{"compound": "CaC2-type LuC2", "method": "PET-OMat (a learned potential that was trained on PBE), at its own relaxed structure and not DFT's", "atomic volume [Å^3/atom]": 12.8}
{"compound": "Na2Ti3O7", "space_group": "P2_1/m", "method": "BLYP", "lattice parameter a [angstrom]": 8.740, "cell parameter along the b axis [angstrom]": 3.824, "unit-cell edge length c [angstrom]": 9.365, "angle between the a and c axes [deg]": 101.95}
{"compound": "bixbyite Sc2O3", "method": "HSEsol", "single-crystal elastic constant C33 [GPa]": 303, "single-crystal elastic constant C44 [GPa]": 98.2, "single-crystal elastic constant C66 [GPa]": 98.2}
{"compound": "HgCr2S4", "space_group": "Fd-3m", "method": "HSEsol", "remark": "the highest polar mode's", "TO phonon frequency at Γ [cm-1]": 380}
{"compound": "hexagonal VSi2", "method": "PBE", "lattice parameter a [angstrom]": 4.566, "unit-cell edge length c [angstrom]": 6.365, "experimental value": "a = 4.562 Å (hexagonal)"}
{"compound": "BaYb2CuO5", "space_group": "Pnma", "method": "BLYP", "atomic volume [Å^3/atom]": 14.4, "experimental value": "volume = 13.28 Å³/atom (diffraction)"}
{"compound": "K4Si23 clathrate", "method": "PBE", "lattice parameter a [angstrom]": 10.348, "experimental value": "a = 10.3 Å (diffraction)"}
{"compound": "CaF2", "space_group": "Fm-3m", "method": "HSEsol", "TO phonon frequency at Γ [cm-1]": 263, "experimental value": "zone-centre TO phonon = 257 cm⁻¹ (infrared-active mode)"}
{"compound": "cubic Y2O3", "space_group": "Ia-3", "method": "revPBE", "orientation-averaged shear modulus G [GPa]": 61.2, "effective isotropic Young modulus Y [GPa]": 159, "Poisson coefficient ν in the isotropic approximation": 0.297, "single-crystal elastic constant C11 [GPa]": 201, "single-crystal elastic constant C12 [GPa]": 95.4, "single-crystal elastic constant C13 [GPa]": 95.4, "experimental value": "shear modulus = 67 GPa, Young's modulus = 176 GPa (ceramic), Poisson's ratio = 0.307 (single crystal, Brillouin scattering), C11 = 233 GPa (cubic, single crystal, 298 K), C12 = 101 GPa (cubic, single crystal, 298 K)"}
{"compound": "chalcopyrite MnGeP2", "method": "OFR2", "atomic volume [Å^3/atom]": 19.9}
{"compound": "K2Zn(CN)4", "space_group": "Fd-3m", "method": "PBE0", "lattice parameter a [angstrom]": 12.627, "experimental value": "a = 12.54 Å (spinel)"}
{"compound": "Cs2Cd3Te4", "space_group": "Ibam", "method": "r2SCAN+D4", "E_form [eV per atom]": -0.87}
{"compound": "antifluorite Mg2Ge", "space_group": "Fm-3m", "system": "r2SCAN-optimized structure", "method": "r2SCAN with independent particles and r2SCAN's gap, where absorption reaches 1 per μm", "remark": "by direct transitions alone, 1.33 eV above the indirect gap", "calculated optical bandgap [eV]": 1.77, "experimental value": "band gap = 0.57 eV (optical indirect gap)"}
{"compound": "CdSc2S4", "space_group": "Fd-3m", "method": "rVV10", "atomic volume [Å^3/atom]": 22.7}
{"compound": "zinc-blende BN", "method": "LAK", "calculated smallest valence-to-conduction band separation at the same k-point [eV]": 9.72, "experimental value": "BN (hexagonal layered, P63/mmc): smallest direct gap = 6.36 eV (film, 300 K, photocurrent excitation spectroscopy)"}
{"compound": "antifluorite Mg2Sn", "space_group": "Fm-3m", "method": "vdW-DF2", "single-crystal elastic constant C33 [GPa]": 57.3, "single-crystal elastic constant C44 [GPa]": 26.5, "single-crystal elastic constant C66 [GPa]": 26.5, "experimental value": "C44 = 36.6 GPa (300 K)"}